According to SevenNet-l3i5 (machine-learned potential), Cu₂NiCoTi₄ in P4mm (+2.4% biaxial strain in the (110) plane) has a ΔE vs. the undeformed cell of 14.14 meV atom⁻¹ and a mean in-plane stress (negative in compression) of 6.392 GPa.
At the PBEsol level, WO3 in Pm-3m shows a lattice parameter a of 3.801 Å, a density ρ of 7.009 g/cm3, an average nearest-neighbour interatomic distance of 1.901 Å, a shortest W–neighbor distance in the first coordination shell of 1.901 Å and a d_max from W to its first coordination shell of 1.901 Å. In experiments on it, a = 3.772 Å (powder). In experiments on WO3 (P21/c), the density is 7.16 g/cm³ (crystalline, approximate).
At the EAM (force field) level, Cu₂AgNi in P2₁/m (-3% biaxial strain in the (010) plane) shows a volume of 13.1 Å^3/atom.
According to PBE+SOC, wurtzite cadmium oxide (+2% biaxial strain in the (0001) plane) has a computed VBM–CBM gap of 0.00 eV. Experimentally, unstrained CdO (Fm-3m) has an optical gap of 2.1 eV (mostly optical gaps, may exceed electronic gap).
At the vdW-DF-cx level, Al₂YLaO₆ in R32 (+2.4% uniaxial strain along [0001]) shows a directional harmonic mean hole mass ⟨1/mh*⟩⁻¹ of 1.671 m_e.
At the PBE level, TiSi2 in Fm-3m shows a density ρ of 3.284 g/cm3, an average nearest-neighbour interatomic distance of 2.576 Å, a lattice parameter a of 5.948 Å and a mean distance between the titanium site and the 8 closest atoms of 2.576 Å. In the lab, TiSi2 (Fddd) shows a density of 4.13 g/cm³ (pycnometry).
According to PBE, a 2D form of bismuth telluride (Bi₂Te₃) (remark: without LO-TO splitting) has an ω_max(Γ) of 142 cm^-1.
According to PBE+D3(BJ), Ga₂Sb₂SeTe₅ in Pm has a formation enthalpy of -0.17 eV atom⁻¹.
At the PBE level, AlCuSiSe₄ in Ama2 shows a computed VBM–CBM gap of 0.00 eV.
According to PET-OMat-S (machine-learned potential), WVSi₄ in Amm2 (remark: without LO-TO splitting) has an ω_max(Γ) of 388 cm^-1.
At the PBEsol level, GaInO₃ in R3̄ (at 4 GPa) shows an electron effective mass m* of 0.19 m_e.
At the PET-MAD-S 1.6 (machine-learned potential) level, rutile germania (at 12 GPa) shows a volume of 8.9 Å^3/atom. Experimentally, GeO2 (P42/mnm) at ambient pressure has a volume of 9.26 Å³/atom (diffraction).